Formula & Symmetry & System & expt. & Functional & Remark & Result \\
\hline
brookite titanium dioxide & - & - & volume 10.72 Å³/atom (diffraction) & r²SCAN+SOC & - & mean atomic volume 10.7 Å3/atom \\
monoclinic sulfur mononitride & No. 14 & 3 GPa & - & HSE06+D3 & doubtful: a label or description may not fit the structure that was computed & frequency of the lowest Γ-point optical mode (negative values denote imaginary frequencies) 100.3 cm-1 \\
triclinic CuGeF₆ & No. 2 & (001) biaxial strain, ε = -1.5% & - & HSE06 hybrid DFT & - & frequency of the lowest Γ-point optical mode (negative values denote imaginary frequencies) 97.98 cm-1 \\
In2Ga2NSb3 & P3m1 & - & - & DFT (PBEsol) & - & elastic-constant Debye temperature TD 224.0 K \\
tetragonal Cu₂AlBSe₄ & No. 82 & -3% [001] uniaxial strain & - & DFT (PBEsol) & - & frequency of the lowest Γ-point optical mode (negative values denote imaginary frequencies) 61.28 cm-1 \\
trigonal ordered Sn₀.₁₂₅Ge₀.₇₅Si₀.₁₂₅ & No. 156 & - & - & DFT (PBEsol) & - & mean atomic volume 23.8 Å3/atom \\
monoclinic Mg₂Cd₄TeSSe₄ & No. 12 & - & - & N12 & - & mean atomic volume 22.1 Å3/atom \\
Nb2V3Fe & R-3m & +1.5% biaxial strain in the (0001) plane & - & r2SCAN meta-GGA & without LO-TO splitting & maximum zone-center phonon frequency (no LO-TO splitting) 400 cm-1 \\
orthorhombic silicon carbide & No. 44 & 5 GPa & SiC (cubic, F-43m) at ambient pressure: smallest direct gap 6.0 eV (300 K) & vdW-DF2 & - & calculated lowest direct bandgap 2.351 eV \\
V2MnFeRu4 & I4/mmm & - & - & r²SCAN+rVV10 & - & magnetic moment per atom 0.99 μ_B/atom \\
rhombohedral MgHgZn₂Se₄ & No. 160 & - & - & DFT (PBEsol) & - & frequency of the lowest Γ-point optical mode (negative values denote imaginary frequencies) 24.84 cm-1; average κL at room temperature 1.813 W m-1 K-1; lattice thermal conductivity κ⊥ (normal to c) at room temperature 2.484 W m-1 K-1; Tr(κL)/3 at room temperature with zero isotopic mass variance 1.859 W m-1 K-1 \\
rhombohedral Ca₂ZrPbO₆ & No. 146 & - & - & WC & doubtful: it includes the strain energy of another functional's geometry & formation energy per atom -2.60 eV atom⁻¹ \\
ZrMoV4 & F-43m & - & - & r2SCAN meta-GGA & - & density of electronic states g(E) within roughly 0.2 eV on either side of the Fermi level 1.424 states/eV per atom; Drude plasma energy ħω_p averaged over directions 2.821 eV; directionally averaged resistivity–mean free path product 12.17 10⁻¹⁶ Ω m² \\
hexagonal ScInS₂ & No. 194 & (0001) biaxial strain, ε = -1.5% & - & PET-OMAD-S (machine-learned potential) & - & mean atomic volume 21.0 Å3/atom \\
monoclinic Rb₂YScS₄ & No. 10 & - & - & DFT (PBEsol) & - & static dielectric constant κ 13.9 \\
trigonal Al₃PAs₂ & No. 156 & (0001) biaxial strain, ε = +1.6% & - & r2SCAN meta-GGA & - & strain energy Es 6.255 meV/atom; half-trace of the in-plane stress tensor (compression negative) 2.783 GPa \\
tetragonal ordered Sn₀.₁₂₅Ge₀.₆₂₅Si₀.₂₅ & No. 82 & - & - & r2SCAN meta-GGA & - & formation energy per atom 0.03 eV atom⁻¹ \\
tetragonal germanium & No. 139 & - & Ge (Fd-3m): volume 22.63 Å³/atom (298 K, diffraction) & DFT (PBEsol) & - & mean atomic volume 24.2 Å3/atom \\
BaCaMg & P4/nmm & - & - & PET-OMAD-S (machine-learned potential) & - & bulk modulus B0 14 GPa \\
rhombohedral SrCu₂Ge & No. 166 & - & - & HSE06 hybrid DFT & - & calculated band-gap energy 0.00 eV \\
gallium antimonide & - & 4.5 GPa & GaSb (F-43m) at ambient pressure: thermal conductivity 40 W/(m K) (300 K) & DFT (PBEsol) & - & average κL at room temperature 30.43 W m-1 K-1; Tr(κL)/3 at room temperature with zero isotopic mass variance 31.42 W m-1 K-1 \\
orthorhombic ordered Ga₀.₂₅Al₀.₇₅N & No. 38 & +2% [100] uniaxial strain & Ga0.25Al0.75N (alloy, wurtzite, P63mc): band gap 5.25 eV (film, 300 K, deep-UV photoluminescence) & evGW0@PBEsol & - & calculated lowest direct bandgap 4.591 eV \\
orthorhombic TiNbGe & No. 46 & - & - & rev-vdW-DF2 & doubtful: it includes the strain energy of another functional's geometry & formation energy per atom -0.43 eV atom⁻¹ \\
monoclinic Ag₃Tl₂BiO₆ & No. 12 & (100) biaxial strain, ε = +0.8% & - & vdW-DF-cx & - & strain energy Es 0.449 meV/atom; half-trace of the in-plane stress tensor (compression negative) 0.487 GPa \\
MgAl2O4 spinel & Fd-3m & +2% uniaxial strain along [110] & - & r2SCAN meta-GGA & - & calculated lowest direct bandgap 6.031 eV \\
ZrCoBi & F-43m & - & - & DFT (PBEsol) & - & formation energy per atom -0.50 eV atom⁻¹ \\
orthorhombic Cd₂Be₂S₃Se & No. 38 & - & - & r2SCAN meta-GGA & - & unit-cell edge length a 3.741 Å; unit cell dimension b 7.562 Å; unit-cell edge length c 11.36 Å; calculated density 4.319 g/cm^3; nearest-neighbor distance averaged over all atoms 2.267 Å; shortest S–neighbor distance in the first coordination shell 2.159 Å \\
orthorhombic Nb₅Mo & No. 65 & -2.4% [010] uniaxial strain & - & DFT (PBEsol) & - & mean atomic volume 17.0 Å3/atom \\
triclinic MgGaAlSeS₂Te & No. 1 & (001) biaxial strain, ε = +1.6% & - & DFT (PBEsol) & - & static dielectric constant κ 9.4 \\
tetragonal RbCsMgBrCl₃ & No. 107 & - & - & r2SCAN meta-GGA & - & electron band mass 0.40 mₑ \\
cubic CaYCuGa & No. 216 & - & - & DFT (PBEsol) & - & elastic-constant Debye temperature TD 296.8 K \\
TlCoCl3 & P63/mmc & -0.8% biaxial strain in the (10-10) plane & - & HSE06 hybrid DFT & - & largest atomic spin magnetic moment 2.703 μ_B; strain energy Es 0.465 meV/atom; half-trace of the in-plane stress tensor (compression negative) -0.372 GPa \\